First-principles data

crystal; case; method; conduction band minimum below the vacuum level [eV]; expt.
B2 ClK; (110)-oriented surface, 15.9 Å thick layer; r²SCAN+D4; 0.71; ClK (Fm-3m): electron affinity = 0.6 eV (published photoelectric threshold minus luminescence-excitation gap)